MACE-MPA-0 (machine-learned potential) gives ReRh5Ni2 in I4/mmm (at 8 GPa) a mean atomic volume of 13.2 Å3/atom.
mTASK gives Zr2GeC MAX phase (+2.25% biaxial strain in the (0001) plane) a density of states within about 0.2 eV of the Fermi energy of 0.368 states/eV per atom.
GGA-PBEsol gives Li2FeGeSe4 in Pmn2_1 a maximum spin magnetic moment on a single atom of 3.194 μ_B.
mBJ predicts that Sn2LaTaO6 in R-3 has an electron effective mass of 2.27 mₑ.
r²SCAN gives Cd3S2Te in P63mc a K0 of 52 GPa.
GGA-PBEsol predicts that GeSi7C2 in R3m (-1.5% biaxial strain in the (11-20) plane) has a mean atomic volume of 15.9 Å3/atom.
PET-OMat-S (machine-learned potential) gives LuZnF5 in C2/c (remark: without LO-TO splitting) an ω_max(Γ) of 543 1/cm.
r²SCAN predicts that TiFeCoGe in F-43m has a density of states within about 0.2 eV of the Fermi energy of 0.461 states/eV per atom, an average vF of 2.708 10⁵ m/s, a spin polarization near EF of 82.57 %, a G_VRH of 84.79 GPa, a Hill-averaged Young's modulus of 223.8 GPa and a single-crystal elastic constant C11 of 272.2 GPa.
HSE gives monoclinic BaBiO3 in C2/m a mean atomic volume of 16.4 Å3/atom. In experiments on BaBiO3 (C2/m), the volume is 16.35 Å³/atom (diffraction).
GGA-PBEsol predicts that Ta4RhNi in I422 (on the lattice of Ta4RhSn) has an average nearest-neighbour interatomic distance of 2.699 Å and a mean bond length between the Ni site and its 10 nearest neighbours of 2.716 Å.
MACE-MPA-0 (machine-learned potential) predicts that MnFePdNi5 in Amm2 has a lowest q = 0 optical phonon frequency ν_opt (minus sign if imaginary) of 131.9 1/cm.
DFT-LDA gives CaTiCl6 in R-3 a mean atomic volume of 22.5 Å3/atom.